Simulation summary

| compound | space group | system | theory | remark | net moment [μB per atom] | experiment |
|---|---|---|---|---|---|---|
| MnCs₂H₅F | I4mm, No. 107 | - | DFT (r2SCAN) | - | 0.3 | - |
| MnPSe₃ | C2/m, No. 12 | isolated sheet, 1 ML | DFT-LDA | not the ground state | 1.0 | - |
| AgCo | P4/mmm, No. 123 | - | DFT (PBE) | - | 0.9 | - |
| olivine FeLiAsO₄ | Pnma, No. 62 | - | DFT (r2SCAN) | not the ground state | 0.6 | - |
| (111)-oriented Co₃Fe surface | Pm3̄m, No. 221 | t_film = 8.0 Å | DFT (r2SCAN) | - | 2.0 | - |
| Cs4NaLiCo2F12 | R3m | - | DFT (PBEsol) | - | 0.4 | - |
| (110)-oriented MnTe surface | Fm3̄m, No. 225 | t_film = 3.9 Å | DFT (PBEsol) | not the ground state | 2.4 | - |
| AuH₄CoO₄ | P1̄, No. 2 | - | r²SCAN+rVV10 | - | 0.2 | - |
| (001)-oriented FeB surface | Pnma, No. 62 | t_film = 5.9 Å | revPBE | - | 0.9 | - |
| (111)-oriented fcc Ni surface | - | t_film = 13.8 Å | DFT (PBE) | - | 0.6 | - |
| CuCdF₄ | I4/mcm, No. 140 | - | PBEsol+U | - | 0.2 | - |
| V₂PAsS₆ | Cm, No. 8 | isolated sheet, layer count 2 | PBE+D3(BJ) | - | 0.4 | - |
| (100)-oriented NiFe₄ surface | C2/m, No. 12 | t_film = 17.5 Å | DFT (PBE) | - | 2.2 | - |
| VWNb₂O₈ | Cmm2, No. 35 | - | DFT (PBEsol) | not the ground state | 0.2 | - |
| α-MnSO₄ | - | - | revTPSS | - | 0.8 | - |
| VTiO₄ | I4̄m2, No. 119 | - | DFT (PBEsol) | - | 0.2 | - |
| (112̄0)-oriented ZnAgCeAs₂ surface | P3m1, No. 156 | t_film = 6.5 Å | DFT (PBE) | - | 0.2 | - |
| (100)-oriented Mn₂ThGe₂ surface | I4/mmm, No. 139 | t_film = 8.0 Å | DFT (r2SCAN) | doubtful: the result may owe much to the strain of another method's geometry | 1.1 | - |
| NiPtPdAu | Cm | - | DFT (PBEsol) | - | 0.3 | - |
| bcc Fe | - | - | WC | - | 2.2 | saturation moment per atom = 2.2 μB (bcc) |
| (112̄0)-oriented Co₂Fe surface | P6̄m2, No. 187 | t_film = 4.9 Å | DFT (r2SCAN) | - | 2.2 | - |
| CaSb2 | - | (010) film, about 9 Å thick, with Eu for the outermost Ca | DFT (r2SCAN) | - | 1.1 | - |
| (010)-oriented FeCo surface | P2₁/m, No. 11 | t_film = 7.9 Å | AM05 | - | 2.2 | - |
| TiSi₂ | - | thin film exposing the (001) face, approx. thickness 7 Å, V instead of the outermost Si | DFT (PBEsol) | - | 0.2 | - |